Calculated properties

HSEsol run on chalcopyrite silver indium selenide (I-42d) finished: computed smallest direct gap = 0.801 eV [lab value: band gap = 1.19 eV (optical transmission edge)]
PBEsol+D3(BJ) run on cubic magnesium stannide, (111) facet, 3.9 Å thick (remark: doubtful: it includes the strain energy of another functional's geometry) finished: surface energy = 0.78 J/m2
DFT-PBEsol run on LaGa2 (Imma), (001) facet, 4.2 Å thick finished: density of states within about 0.2 eV of the Fermi level = 1.061 states/eV per atom
DFT-PBE run on Zn4SSe2Te (P3m1), (11-20) surface, 4.1 Å film finished: surface energy = 0.17 J/m2
SCAN run on Bi2Te2Se (R-3m), two-dimensional (2D) nanosheet, 1 layer thick finished: computed smallest direct gap = 1.361 eV [lab value: bulk Bi2Te2Se (R-3m): band gap = 0.3 eV]
LAK run on TiNbCo4 (F-43m) finished: density of states within about 0.4 eV of the Fermi level = 1.064 states/eV per atom, spin polarisation near the Fermi level = -14.41 %, largest spin moment on one atom = 1.746 μB
r2SCAN+D3(BJ) run on MgZn4SSe4 (R3m), Bi_Zn center (site 2 of 4), 1 out of 12 (remark: doubtful: it includes the strain energy of another functional's geometry) finished: substitution energy = 2.51 eV
DFT-HSE06 run on MgScGaO4 (R3m), (11-20) facet, 4.9 Å thick finished: computed smallest direct gap = 4.533 eV
PET-OMat-S (machine-learned potential) run on beta-silicon carbide, Al_Si center, 1 out of 16 finished: substitution energy = 1.41 eV
DFT-PBEsol run on Ni6CuIn5 (Pmm2) finished: lattice constant a = 4.227 Å, lattice constant b = 5.145 Å, lattice constant c = 8.897 Å
PBE+D3(BJ) run on WTaS2Se2 (P-6m2), neutral Li_i center, 24-atom cell, μi = μi(pure element) finished: formation energy = -1.53 eV
DFT-r2SCAN run on W3MoSe4Te4 (Pm), Ta substituting for W (next to 4 Se, 2 Te and 2 W), 1 in 6 (remark: doubtful: it includes the strain energy of another functional's geometry) finished: substitution energy = -0.77 eV